Within WC, the magnesium indium germanide Mg3In2Ge3 in Immm (remark: doubtful: it includes the strain energy of another functional's geometry) is found to have an E_f of -0.07 eV/atom. Within SCAN+rVV10, the ruthenium aluminum molybdenum carbide RuAl2Mo2C5 in R3m (remark: doubtful: it includes the strain energy of another functional's geometry) is found to have an E_f of 0.34 eV/atom. Within DFT (r2SCAN), Cu2ZnSnS4 in Aem2 is found to have an E_f of -0.50 eV/atom. Experimentally, Cu2ZnSnS4 (I-4) has a formation enthalpy of -467.6 kJ/mol. Within TM, intermetallic CaMgZn2Al2 in P-3m1 (remark: doubtful: it includes the strain energy of another functional's geometry) is found to have an E_f of -0.12 eV/atom.